IrPb [P63/mmc] | r²SCAN | calculated band gap 0.00 eV
β-gallium(III) selenide | DD-RSH-CAM with spin-orbit coupling | calculated band gap 2.47 eV; vs lab value: band gap 1.98 eV (β, 300 K, indirect, optical absorption)
TlGdS₂ [R3̄m] | r2SCAN+rVV10 | calculated band gap 1.83 eV
LiAs₅O₁₂ [P2₁/m] | HSE | calculated band gap 4.72 eV
barium nickel tantalate [P3̄m1] | GGA-PBE | calculated band gap 1.67 eV
Mn₂CrSbO₆ [R3] | r²SCAN | calculated band gap 1.65 eV
RhTaTe₄ [C2/m] | HSE | calculated band gap 0.00 eV
layered α-lithium aluminum oxide | r2SCAN0 | calculated band gap 10.08 eV
KClF4 [I4/mcm] | HSE | calculated band gap 5.51 eV
GaSbCl₆ [Cc] | r2SCAN+rVV10 | calculated band gap 3.64 eV
CaYFeH5 [Imm2] | HSE | calculated band gap 1.02 eV
K₂BaW₂O₈ [R3̄m] | HSE | calculated band gap 6.46 eV
Ag2PdBr6 [Fddd] | HSE | calculated band gap 0.50 eV
Na₃LaAs₂ [P3̄m1] | HSE | calculated band gap 1.44 eV
Cs₃PSe₃ [P2₁3] | r2SCAN+rVV10 | calculated band gap 2.35 eV
holmium oxybromide [P4/nmm] | HSE (remark: 4f levels left out) | calculated band gap 5.59 eV
MgScSe₂ [P3̄m1] | r²SCAN | calculated band gap 0.00 eV
cesium hexachloropalladate(IV) [Fm3̄m] | HSE | calculated band gap 2.58 eV
Pb₂VO₂F₅ [P1̄] | HSE | calculated band gap 3.88 eV
V2Co3Si [P63/mmc], no spin | r²SCAN | calculated band gap 0.00 eV
ramsdellite-type titanium dioxide, without spin polarization | r2SCAN+U | calculated band gap 3.05 eV; vs lab value: TiO2 (phase not stated): band gap 3.2 eV (bulk)
Sc₃CuAu₂In₃ [P6̄2m] | r²SCAN | calculated band gap 0.00 eV
Ca2Al2O5 [Pmc21] | DD-r2SCANH | calculated band gap 6.72 eV
tungsten sulfoselenide [Pnma] | HSE | calculated band gap 1.55 eV; vs lab value: WSeS (P3m1): optical gap 1.84 eV (film, 1 layer, photoluminescence band centre)